Computed values

Within r2SCAN, RuNiSi2 in P21 (+2% uniaxial strain along [010], other dimensions held) is found to have a strain energy of 4.631 meV atom⁻¹ and a uniaxial stress (tension positive) of 6.173 GPa.

Within PBE, Sn$_4$PdCo in #123 is found to have an electronic density of states near the Fermi level (within about 0.2 eV) of 0.427 states/eV per atom.

Experiment gives unstrained BaZr0.5Sn0.5O3 (alloy, Pm-3m) a band gap of 4.2 eV (UV-vis diffuse reflectance at room temperature). SnZrBa$_2$O$_6$ in #123 (+1.2% biaxial strain in the (110) plane) was studied in HSE06@PBE, where its theoretical min. direct gap equals 5.235 eV.

When unstrained SiO2 (P42/mnm) is measured, the optical gap is 8.75 eV (single crystal, 290 K, optical absorption threshold). Within GW (G0W0 from PBE), beta-cristobalite SiO$_2$ in #122 (+1% biaxial strain in the (001) plane) is found to have a theoretical min. direct gap of 8.795 eV.

AlGa$_5$N$_6$ in #156 (+0.5% uniaxial strain along [11-20]) was studied in PBEsol, where its lattice constant a equals 3.170 Å, its lattice parameter c equals 15.45 Å, its crystal density equals 5.658 g cm⁻³, its mean nearest-neighbour distance equals 1.931 Å, its smallest first-neighbour distance of nitrogen equals 1.896 Å and its longest center-to-vertex distance in the N coordination polyhedron equals 1.958 Å.

hexagonal NiSb (-1% uniaxial strain along [0001]) was studied in LDA (remark: without LO-TO splitting), where its maximum zone-center phonon frequency (no LO-TO splitting) equals 278 cm⁻¹.

Ga$_3$NO$_3$ in #176 (+1.2% biaxial strain in the (10-10) plane) was studied in PBEsol (remark: doubtful: the gap is so narrow that the bands may be crossed or inverted), where its theoretical min. direct gap equals 0.024 eV.

Within rev-vdW-DF2, rock-salt SiC in Fm-3m is found to have an electronic density of states near the Fermi level (within about 0.2 eV) of 0.149 states/eV per atom, a relative energy E$_{rel}$ (reference: P3m1 structure) of -87.49 meV atom⁻¹ and a Fermi-surface average of v$_F$ of 4.768 10⁵ m/s.

W3MoO12 in Pmm2 (-1.5% biaxial strain in the (001) plane) was studied in PET-OMat-S (machine-learned potential), where its strain energy equals 9.019 meV atom⁻¹ and its mean in-plane stress (negative in compression) equals -6.754 GPa.

Within LDA, Na4SrS2F2 in P4/mmm is found to have an effective mass of electrons of 0.46 m0.

ordered Sc$_{0.8}$Ga$_{0.2}$N in #160 was studied in PET-MAD-S 1.6 (machine-learned potential), where its mean atomic volume equals 14 Å^3/atom.

Within PBE, NiCoMoTi in #216 is found to have a crystal density of 8.343 g cm⁻³, a mean nearest-neighbour distance of 2.566 Å, a lattice constant a of 5.926 Å and a mean bond length between the Ni site and its 8 nearest neighbours of 2.566 Å.

Within AM05, Ru$_2$TaTi in #123 (+1% biaxial strain in the (001) plane) (remark: doubtful: the average over energy may be far from the value at the Fermi level itself, and can even change the other way) is found to have an electronic density of states near the Fermi level (within about 0.2 eV) of 0.829 states/eV per atom.

Within PBEsol, an ultrathin sheet of VSe$_2$ is found to have a net magnetization of 0.1 μB per atom.

Within PBEsol, NbTaCN in #8 is found to have a lattice constant a of 15.65 Å, a length of lattice vector b of 3.019 Å, a lattice parameter c of 5.426 Å, a crystal density of 11.66 g cm⁻³, a mean nearest-neighbour distance of 2.190 Å and a β (conventional cell) of 90.00 deg.

Within WC, SnPtBa$_6$O$_2$ in #123 is found to have a theoretical band gap of 0.0 eV.

Measurements on AlN (P63mc) find a band gap of 6.2 eV (2H, direct). Within GW (G0W0 from PBE), wurtzite AlN is found to have a theoretical band gap of 5.6 eV.

Measurements on unstrained Sb2Te3 (R-3m) find a volume of 31.97 Å³/atom (302 K, diffraction). Sb$_2$Te$_3$ in #166 (+2% biaxial strain in the (0001) plane) was studied in r²SCAN+D3(BJ), where its mean atomic volume equals 33 Å^3/atom.

natrite (Na$_2$CO$_3$) (+3.6% biaxial strain in the (100) plane) was studied in revPBE+D3(BJ), where its effective mass of electrons equals 0.63 m0.

Within PBE, Sc2Nb2AuCu in Cm (remark: doubtful: it includes the strain energy of another functional's geometry) is found to have a formation energy of -0.1 eV atom⁻¹.

AlGa$_2$ScN$_4$ in #111 was studied in LDA (VWN), where its theoretical band gap equals 2.4 eV.

Within PBEsol, SbTe$_3$ in #160 (at 4 GPa) is found to have a mean atomic volume of 28 Å^3/atom.

Within r²SCAN+rVV10, TaNbMo2S8 in Pm (-3.6% uniaxial strain along [010], other dimensions held) is found to have an electronic density of states near the Fermi level (within about 0.4 eV) of 0.464 states/eV per atom.

VMgSrO$_4$ in #107 (at 15 GPa) was studied in PBE, where its mean atomic volume equals 11 Å^3/atom.

Within LDA, ordered Ge$_{0.1}$Si$_{0.9}$ in #119 (remark: doubtful: it includes the strain energy of another functional's geometry) is found to have a formation energy of 0.0 eV atom⁻¹.

Within r2SCAN, TiZrBiNaO$_6$ in #8 is found to have a formation energy of -2.7 eV atom⁻¹.

Measurements on unstrained NbLiO3 (ferroelectric, R3c) find an optical gap of 3.78 eV (direct, optical absorption). Within HSE06@PBE, paraelectric NbLiO$_3$ (+3% uniaxial strain along [1-100]) is found to have a theoretical band gap of 4.5 eV.

Experimentally, VTaO5 (Pnma) at ambient pressure has a volume of 16.19 Å³/atom (diffraction). Within LDA, VTaO$_5$ in #11 (at 8 GPa) is found to have a mean atomic volume of 12 Å^3/atom.

Within SevenNet-0 (machine-learned potential), GaScYN$_3$ in #44 is found to have an isotropic shear modulus μ (Hill approximation) of 65.38 GPa, a polycrystalline Young's modulus (Hill) of 175.7 GPa, a polycrystalline Poisson's ratio ν (Hill average) of 0.344, a polycrystalline P-wave velocity of 7.019 km s⁻¹, a speed of sound (shear waves, polycrystal) of 3.423 km s⁻¹ and a Θ$_D$ (elastic) of 497.6 K.

PdCu2In3 in R3m (at 4 GPa) was studied in PBE, where its lattice constant a equals 4.307 Å, its lattice parameter c equals 21.32 Å, its crystal density equals 8.408 g cm⁻³, its mean nearest-neighbour distance equals 2.593 Å and its mean bond length between the Cu site and its 8 nearest neighbours equals 2.649 Å.

As measured, TaLuO4 (P2/c) has a volume of 11.92 Å³/atom (diffraction). TaLuO$_4$ in #115 was studied in MACE-MPA-0 (machine-learned potential), where its mean atomic volume equals 11 Å^3/atom.

Experiment gives unstrained TaYO4 (P2/c) a volume of 12.25 Å³/atom (diffraction). TaYO$_4$ in #4 (+0.8% biaxial strain in the (001) plane) was studied in PET-OMat-S+D3(BJ) (machine-learned potential), where its mean atomic volume equals 12 Å^3/atom.